| Compound | Symmetry | Method | Formation energy [eV/atom] | experiment |
|---|---|---|---|---|
| NaSb | P21/c, no. 14 | vdW-DF-cx | -0.33 | formation enthalpy -66.2 kJ/mol, or -0.343 eV/atom |
| mohite (Cu2SnS3) | - | SCAN | -0.40 | formation enthalpy -264 kJ/mol, or -0.456 eV per atom (from its formation enthalpy from sulphides) |
| Tl2TeI6 | P21/c, no. 14 | DFT-LDA | -0.33 | - |
| defect chalcopyrite ZnGa2Se4 | I-4, no. 82 | BEEF-vdW | -0.65 | - |